zircon-type scandium phosphate (I4_1/amd) by PBEsol => cell parameter a 6.585 Å, lattice parameter c 5.787 Å, ρ 3.704 g/cc, avg. NN distance rNN 1.646 Å, Sc–neighbour distance averaged over the 8 closest atoms 2.201 Å; vs observed: a = 6.573, c = 5.792 Å (powder X-ray diffraction), density 3.7 g/cm³ (tetragonal)
MnPtS4, two-dimensional crystal by PBE => cell parameter a 3.471 Å, unit-cell edge length b 5.983 Å, avg. NN distance rNN 2.361 Å, separation of the outermost nuclei along the surface normal 2.570 Å, S–neighbour distance averaged over the 3 closest atoms 2.377 Å
HfTiSi2 (Pmn21), Al substituting for Si (next to 3 Hf, 2 Si and 4 Ti), 1 in 16 by r2SCAN => cell parameter a 3.712 Å, unit-cell edge length b 6.690 Å, lattice parameter c 5.142 Å, average distance from the dopant site to its 9 nearest neighbors 2.674 Å, change in average atomic volume 0.763 %
hexagonal ordered Si0.5Sn0.5 (P-6m2) by r2SCAN => cell parameter a 4.231 Å, lattice parameter c 6.993 Å, ρ 4.496 g/cc, avg. NN distance rNN 2.485 Å, smallest separation between two non-hydrogen atoms 2.369 Å
rhombohedral Ru3IrO8 (R-3), Cl-for-O substitution (next to 3 Ru), sublattice concentration 1/16 by PBE => cell parameter a 7.066 Å, lattice parameter c 8.431 Å, average distance from the dopant site to its 3 nearest neighbors 2.185 Å, change in average atomic volume 4.251 %
Co3Ir (Pmm2) by PBE => cell parameter a 2.610 Å, unit-cell edge length b 4.124 Å, lattice parameter c 4.431 Å, ρ 12.85 g/cc, avg. NN distance rNN 2.524 Å, Co–neighbour distance averaged over the 12 closest atoms 2.562 Å
triclinic GeSiN2O (P1), Sb-for-Ge substitution, sublattice concentration 1/7 by r2SCAN => cell parameter a 2.997 Å, unit-cell edge length b 4.791 Å, lattice parameter c 5.288 Å, average distance from the dopant site to its 4 nearest neighbors 2.043 Å, change in average atomic volume 2.155 %
trigonal ordered In0.25Ga0.75Se0.75S0.25 (P3m1) by PBE+D3(BJ) => cell parameter a 3.787 Å, lattice parameter c 15.97 Å
monoclinic ordered Ge0.25Si0.75O2 (C2), B-for-Si substitution (site 2 of 2), sublattice concentration 1/6 by PBEsol => cell parameter a 6.980 Å, unit-cell edge length b 6.989 Å, lattice parameter c 6.821 Å, average distance from the dopant site to its 4 nearest neighbors 1.456 Å, change in average atomic volume -6.101 %
trigonal In3NPAs (P3m1), O-for-N substitution, doped with 11.1% oxygen by r2SCAN => cell parameter a 4.043 Å, lattice parameter c 9.852 Å, average distance from the dopant site to its 4 nearest neighbors 2.534 Å, change in average atomic volume 1.414 %
Ti2Fe3Ga (P63/mmc) by PBE (remark: doubtful) => cell parameter a 4.830 Å, lattice parameter c 7.881 Å, ρ 6.946 g/cc, avg. NN distance rNN 2.504 Å, Fe–neighbour distance averaged over the 12 closest atoms 2.623 Å
orthorhombic Ag3Cd3Sn2 (Pmm2) by PBEsol => cell parameter a 4.616 Å, unit-cell edge length b 5.951 Å, lattice parameter c 6.018 Å